Calculated properties

## ZnAl4As4Se (No. 160)
HSE06 hybrid DFT results
lattice contribution to the a-axis thermal conductivity at 300 K (HSE06 + BTE): 27.13 W/m·K
lattice thermal conductivity along the b axis at 300 K from the Boltzmann transport equation with HSE06: 27.13 W/m·K
HSE06 lattice thermal conductivity κ_lat in the c direction at 300 K from the phonon Boltzmann equation: 14.73 W/m·K
mean free path above which phonons carry half of the heat at 300 K (Boltzmann transport, HSE06): 114.3 nm
isotopically pure mean κL at 300 K (HSE06, BTE): 23.43 W/m·K
proportion of heat-carrying phonon scattering due to 4-phonon interactions at 300 K (Peierls-Boltzmann equation, HSE06 hybrid functional): 12.0 %

## BaCu2O2 (No. 141)
HSE06 hybrid DFT results
lattice contribution to the a-axis thermal conductivity at 300 K (HSE06 + BTE): 2.85 W/m·K
lattice thermal conductivity along the b axis at 300 K from the Boltzmann transport equation with HSE06: 2.85 W/m·K
HSE06 lattice thermal conductivity κ_lat in the c direction at 300 K from the phonon Boltzmann equation: 1.84 W/m·K
mean free path above which phonons carry half of the heat at 300 K (Boltzmann transport, HSE06): 9.4 nm
isotopically pure mean κL at 300 K (HSE06, BTE): 2.53 W/m·K
proportion of heat-carrying phonon scattering due to 4-phonon interactions at 300 K (Peierls-Boltzmann equation, HSE06 hybrid functional): 17.1 %

## Na3Cu2FeO6 (No. 12)
HSE06 hybrid DFT results
remark: without scattering by spins
lattice contribution to the a-axis thermal conductivity at 300 K (HSE06 + BTE): 9.56 W/m·K
lattice thermal conductivity along the b axis at 300 K from the Boltzmann transport equation with HSE06: 15.33 W/m·K
HSE06 lattice thermal conductivity κ_lat in the c direction at 300 K from the phonon Boltzmann equation: 8.92 W/m·K
isotopically pure mean κL at 300 K (HSE06, BTE): 11.98 W/m·K
lattice thermal conductivity (LTC) along the highest-LTC direction, HSE06-BTE, 300 K: 15.33 W/m·K

## Ag2InGaO4 (P-3m1)
HSE06 hybrid DFT results
lattice contribution to the a-axis thermal conductivity at 300 K (HSE06 + BTE): 10.17 W/m·K
lattice thermal conductivity along the b axis at 300 K from the Boltzmann transport equation with HSE06: 10.17 W/m·K
HSE06 lattice thermal conductivity κ_lat in the c direction at 300 K from the phonon Boltzmann equation: 16.74 W/m·K
mean free path above which phonons carry half of the heat at 300 K (Boltzmann transport, HSE06): 40.2 nm
isotopically pure mean κL at 300 K (HSE06, BTE): 12.45 W/m·K
proportion of heat-carrying phonon scattering due to 4-phonon interactions at 300 K (Peierls-Boltzmann equation, HSE06 hybrid functional): 13.4 %

## MgHfN2 (I41/amd)
HSE06 hybrid DFT results
lattice contribution to the a-axis thermal conductivity at 300 K (HSE06 + BTE): 16.17 W/m·K
lattice thermal conductivity along the b axis at 300 K from the Boltzmann transport equation with HSE06: 16.17 W/m·K
HSE06 lattice thermal conductivity κ_lat in the c direction at 300 K from the phonon Boltzmann equation: 14.01 W/m·K
mean free path above which phonons carry half of the heat at 300 K (Boltzmann transport, HSE06): 251.0 nm
isotopically pure mean κL at 300 K (HSE06, BTE): 15.72 W/m·K
proportion of heat-carrying phonon scattering due to 4-phonon interactions at 300 K (Peierls-Boltzmann equation, HSE06 hybrid functional): 9.9 %

## K2NiF4-type CaNdAlO4 (No. 107)
HSE06 hybrid DFT results
lattice contribution to the a-axis thermal conductivity at 300 K (HSE06 + BTE): 7.42 W/m·K
lattice thermal conductivity along the b axis at 300 K from the Boltzmann transport equation with HSE06: 7.42 W/m·K
HSE06 lattice thermal conductivity κ_lat in the c direction at 300 K from the phonon Boltzmann equation: 5.47 W/m·K
mean free path above which phonons carry half of the heat at 300 K (Boltzmann transport, HSE06): 21.5 nm
isotopically pure mean κL at 300 K (HSE06, BTE): 6.80 W/m·K
proportion of heat-carrying phonon scattering due to 4-phonon interactions at 300 K (Peierls-Boltzmann equation, HSE06 hybrid functional): 10.3 %

## InNbO4 (P2/c)
HSE06 hybrid DFT results
lattice contribution to the a-axis thermal conductivity at 300 K (HSE06 + BTE): 9.52 W/m·K
lattice thermal conductivity along the b axis at 300 K from the Boltzmann transport equation with HSE06: 6.38 W/m·K
HSE06 lattice thermal conductivity κ_lat in the c direction at 300 K from the phonon Boltzmann equation: 11.63 W/m·K
mean free path above which phonons carry half of the heat at 300 K (Boltzmann transport, HSE06): 35.2 nm
isotopically pure mean κL at 300 K (HSE06, BTE): 9.19 W/m·K
proportion of heat-carrying phonon scattering due to 4-phonon interactions at 300 K (Peierls-Boltzmann equation, HSE06 hybrid functional): 4.3 %

## TbGaO3 (No. 62)
HSE06 hybrid DFT results
lattice contribution to the a-axis thermal conductivity at 300 K (HSE06 + BTE): 6.18 W/m·K
lattice thermal conductivity along the b axis at 300 K from the Boltzmann transport equation with HSE06: 6.88 W/m·K
HSE06 lattice thermal conductivity κ_lat in the c direction at 300 K from the phonon Boltzmann equation: 7.01 W/m·K
mean free path above which phonons carry half of the heat at 300 K (Boltzmann transport, HSE06): 58.5 nm
isotopically pure mean κL at 300 K (HSE06, BTE): 6.72 W/m·K
proportion of heat-carrying phonon scattering due to 4-phonon interactions at 300 K (Peierls-Boltzmann equation, HSE06 hybrid functional): 6.3 %

## Cd3BeSe4 (P-43m)
HSE06 hybrid DFT results
lattice contribution to the a-axis thermal conductivity at 300 K (HSE06 + BTE): 6.10 W/m·K
lattice thermal conductivity along the b axis at 300 K from the Boltzmann transport equation with HSE06: 6.10 W/m·K
HSE06 lattice thermal conductivity κ_lat in the c direction at 300 K from the phonon Boltzmann equation: 6.10 W/m·K
mean free path above which phonons carry half of the heat at 300 K (Boltzmann transport, HSE06): 78.8 nm
isotopically pure mean κL at 300 K (HSE06, BTE): 6.33 W/m·K
proportion of heat-carrying phonon scattering due to 4-phonon interactions at 300 K (Peierls-Boltzmann equation, HSE06 hybrid functional): 17.6 %

## ordered Cd0.8Zn0.2Te (No. 160)
HSE06 hybrid DFT results
lattice contribution to the a-axis thermal conductivity at 300 K (HSE06 + BTE): 4.62 W/m·K
lattice thermal conductivity along the b axis at 300 K from the Boltzmann transport equation with HSE06: 4.62 W/m·K
HSE06 lattice thermal conductivity κ_lat in the c direction at 300 K from the phonon Boltzmann equation: 4.45 W/m·K
mean free path above which phonons carry half of the heat at 300 K (Boltzmann transport, HSE06): 127.4 nm
isotopically pure mean κL at 300 K (HSE06, BTE): 4.62 W/m·K
proportion of heat-carrying phonon scattering due to 4-phonon interactions at 300 K (Peierls-Boltzmann equation, HSE06 hybrid functional): 20.7 %

## K3Tb(PO4)2 (No. 11)
HSE06 hybrid DFT results
lattice contribution to the a-axis thermal conductivity at 300 K (HSE06 + BTE): 0.82 W/m·K
lattice thermal conductivity along the b axis at 300 K from the Boltzmann transport equation with HSE06: 1.31 W/m·K
HSE06 lattice thermal conductivity κ_lat in the c direction at 300 K from the phonon Boltzmann equation: 1.14 W/m·K
mean free path above which phonons carry half of the heat at 300 K (Boltzmann transport, HSE06): 8.8 nm
isotopically pure mean κL at 300 K (HSE06, BTE): 1.09 W/m·K
proportion of heat-carrying phonon scattering due to 4-phonon interactions at 300 K (Peierls-Boltzmann equation, HSE06 hybrid functional): 16.6 %

## M'-dysprosium tantalate
HSE06 hybrid DFT results
lattice contribution to the a-axis thermal conductivity at 300 K (HSE06 + BTE): 7.02 W/m·K
lattice thermal conductivity along the b axis at 300 K from the Boltzmann transport equation with HSE06: 4.04 W/m·K
HSE06 lattice thermal conductivity κ_lat in the c direction at 300 K from the phonon Boltzmann equation: 6.94 W/m·K
mean free path above which phonons carry half of the heat at 300 K (Boltzmann transport, HSE06): 22.6 nm
isotopically pure mean κL at 300 K (HSE06, BTE): 6.06 W/m·K
proportion of heat-carrying phonon scattering due to 4-phonon interactions at 300 K (Peierls-Boltzmann equation, HSE06 hybrid functional): 5.7 %

## molybdenum(III) oxide (Mo2O3) (No. 167)
HSE06 hybrid DFT results
remark: without scattering by spins, k-mesh untested
lattice contribution to the a-axis thermal conductivity at 300 K (HSE06 + BTE): 4.28 W/m·K
lattice thermal conductivity along the b axis at 300 K from the Boltzmann transport equation with HSE06: 4.28 W/m·K
HSE06 lattice thermal conductivity κ_lat in the c direction at 300 K from the phonon Boltzmann equation: 14.52 W/m·K
isotopically pure mean κL at 300 K (HSE06, BTE): 7.87 W/m·K
lattice thermal conductivity (LTC) along the highest-LTC direction, HSE06-BTE, 300 K: 14.52 W/m·K

## Na2ZrTe3 (No. 12)
HSE06 hybrid DFT results
lattice contribution to the a-axis thermal conductivity at 300 K (HSE06 + BTE): 0.86 W/m·K
lattice thermal conductivity along the b axis at 300 K from the Boltzmann transport equation with HSE06: 0.72 W/m·K
HSE06 lattice thermal conductivity κ_lat in the c direction at 300 K from the phonon Boltzmann equation: 0.56 W/m·K
mean free path above which phonons carry half of the heat at 300 K (Boltzmann transport, HSE06): 9.1 nm
isotopically pure mean κL at 300 K (HSE06, BTE): 0.70 W/m·K
proportion of heat-carrying phonon scattering due to 4-phonon interactions at 300 K (Peierls-Boltzmann equation, HSE06 hybrid functional): 14.5 %

## grattarolaite (Fe3O3(PO4)) (R3m)
HSE06 hybrid DFT results
remark: without scattering by spins
lattice contribution to the a-axis thermal conductivity at 300 K (HSE06 + BTE): 5.21 W/m·K
lattice thermal conductivity along the b axis at 300 K from the Boltzmann transport equation with HSE06: 5.21 W/m·K
HSE06 lattice thermal conductivity κ_lat in the c direction at 300 K from the phonon Boltzmann equation: 5.21 W/m·K
isotopically pure mean κL at 300 K (HSE06, BTE): 5.22 W/m·K
lattice thermal conductivity (LTC) along the highest-LTC direction, HSE06-BTE, 300 K: 5.21 W/m·K

## InGeO3 (P-31m)
HSE06 hybrid DFT results
lattice contribution to the a-axis thermal conductivity at 300 K (HSE06 + BTE): 25.18 W/m·K
lattice thermal conductivity along the b axis at 300 K from the Boltzmann transport equation with HSE06: 25.18 W/m·K
HSE06 lattice thermal conductivity κ_lat in the c direction at 300 K from the phonon Boltzmann equation: 13.54 W/m·K
mean free path above which phonons carry half of the heat at 300 K (Boltzmann transport, HSE06): 240.1 nm
isotopically pure mean κL at 300 K (HSE06, BTE): 21.52 W/m·K
proportion of heat-carrying phonon scattering due to 4-phonon interactions at 300 K (Peierls-Boltzmann equation, HSE06 hybrid functional): 3.3 %

## M-LiTa3O8
HSE06 hybrid DFT results
lattice contribution to the a-axis thermal conductivity at 300 K (HSE06 + BTE): 2.47 W/m·K
lattice thermal conductivity along the b axis at 300 K from the Boltzmann transport equation with HSE06: 2.45 W/m·K
HSE06 lattice thermal conductivity κ_lat in the c direction at 300 K from the phonon Boltzmann equation: 3.35 W/m·K
mean free path above which phonons carry half of the heat at 300 K (Boltzmann transport, HSE06): 16.8 nm
isotopically pure mean κL at 300 K (HSE06, BTE): 2.76 W/m·K
proportion of heat-carrying phonon scattering due to 4-phonon interactions at 300 K (Peierls-Boltzmann equation, HSE06 hybrid functional): 11.4 %

## Gd2H4S (No. 166)
HSE06 hybrid DFT results
remark: without scattering by spins
lattice contribution to the a-axis thermal conductivity at 300 K (HSE06 + BTE): 17.65 W/m·K
lattice thermal conductivity along the b axis at 300 K from the Boltzmann transport equation with HSE06: 17.65 W/m·K
HSE06 lattice thermal conductivity κ_lat in the c direction at 300 K from the phonon Boltzmann equation: 12.52 W/m·K
isotopically pure mean κL at 300 K (HSE06, BTE): 16.71 W/m·K
lattice thermal conductivity (LTC) along the highest-LTC direction, HSE06-BTE, 300 K: 17.65 W/m·K

## BaZn2O3 (No. 71)
HSE06 hybrid DFT results
lattice contribution to the a-axis thermal conductivity at 300 K (HSE06 + BTE): 4.08 W/m·K
lattice thermal conductivity along the b axis at 300 K from the Boltzmann transport equation with HSE06: 3.70 W/m·K
HSE06 lattice thermal conductivity κ_lat in the c direction at 300 K from the phonon Boltzmann equation: 3.76 W/m·K
mean free path above which phonons carry half of the heat at 300 K (Boltzmann transport, HSE06): 18.6 nm
isotopically pure mean κL at 300 K (HSE06, BTE): 3.87 W/m·K
proportion of heat-carrying phonon scattering due to 4-phonon interactions at 300 K (Peierls-Boltzmann equation, HSE06 hybrid functional): 9.0 %

## chalcopyrite BeGeP2
HSE06 hybrid DFT results
lattice contribution to the a-axis thermal conductivity at 300 K (HSE06 + BTE): 69.78 W/m·K
lattice thermal conductivity along the b axis at 300 K from the Boltzmann transport equation with HSE06: 69.78 W/m·K
HSE06 lattice thermal conductivity κ_lat in the c direction at 300 K from the phonon Boltzmann equation: 72.91 W/m·K
mean free path above which phonons carry half of the heat at 300 K (Boltzmann transport, HSE06): 543.2 nm
isotopically pure mean κL at 300 K (HSE06, BTE): 85.16 W/m·K
proportion of heat-carrying phonon scattering due to 4-phonon interactions at 300 K (Peierls-Boltzmann equation, HSE06 hybrid functional): 5.2 %

## LuYO2(O2) (Cm)
HSE06 hybrid DFT results
lattice contribution to the a-axis thermal conductivity at 300 K (HSE06 + BTE): 16.31 W/m·K
lattice thermal conductivity along the b axis at 300 K from the Boltzmann transport equation with HSE06: 15.76 W/m·K
HSE06 lattice thermal conductivity κ_lat in the c direction at 300 K from the phonon Boltzmann equation: 11.67 W/m·K
mean free path above which phonons carry half of the heat at 300 K (Boltzmann transport, HSE06): 53.7 nm
isotopically pure mean κL at 300 K (HSE06, BTE): 14.59 W/m·K
proportion of heat-carrying phonon scattering due to 4-phonon interactions at 300 K (Peierls-Boltzmann equation, HSE06 hybrid functional): 3.0 %

## Cu2InAlSe2S2 (No. 1)
HSE06 hybrid DFT results
lattice contribution to the a-axis thermal conductivity at 300 K (HSE06 + BTE): 5.46 W/m·K
lattice thermal conductivity along the b axis at 300 K from the Boltzmann transport equation with HSE06: 5.67 W/m·K
HSE06 lattice thermal conductivity κ_lat in the c direction at 300 K from the phonon Boltzmann equation: 5.58 W/m·K
mean free path above which phonons carry half of the heat at 300 K (Boltzmann transport, HSE06): 191.8 nm
isotopically pure mean κL at 300 K (HSE06, BTE): 5.56 W/m·K
proportion of heat-carrying phonon scattering due to 4-phonon interactions at 300 K (Peierls-Boltzmann equation, HSE06 hybrid functional): 13.1 %

## zircon gadolinium vanadate
HSE06 hybrid DFT results
remark: without scattering by spins
lattice contribution to the a-axis thermal conductivity at 300 K (HSE06 + BTE): 7.10 W/m·K
lattice thermal conductivity along the b axis at 300 K from the Boltzmann transport equation with HSE06: 7.10 W/m·K
HSE06 lattice thermal conductivity κ_lat in the c direction at 300 K from the phonon Boltzmann equation: 8.93 W/m·K
isotopically pure mean κL at 300 K (HSE06, BTE): 7.74 W/m·K
lattice thermal conductivity (LTC) along the highest-LTC direction, HSE06-BTE, 300 K: 8.93 W/m·K
measured: thermal conductivity = 8.5 W/(m K) (in the basal plane, 295 K, quasi-one-dimensional flash method), thermal conductivity = 11.37 W/(m K) (zircon type, along c)

## ZnAs (Pbca)
HSE06 hybrid DFT results
lattice contribution to the a-axis thermal conductivity at 300 K (HSE06 + BTE): 2.86 W/m·K
lattice thermal conductivity along the b axis at 300 K from the Boltzmann transport equation with HSE06: 3.28 W/m·K
HSE06 lattice thermal conductivity κ_lat in the c direction at 300 K from the phonon Boltzmann equation: 3.45 W/m·K
mean free path above which phonons carry half of the heat at 300 K (Boltzmann transport, HSE06): 82.4 nm
isotopically pure mean κL at 300 K (HSE06, BTE): 3.21 W/m·K
proportion of heat-carrying phonon scattering due to 4-phonon interactions at 300 K (Peierls-Boltzmann equation, HSE06 hybrid functional): 9.2 %
measured: thermal conductivity = 2 W/(m K) (295 K, total conductivity measured at 2-400 K)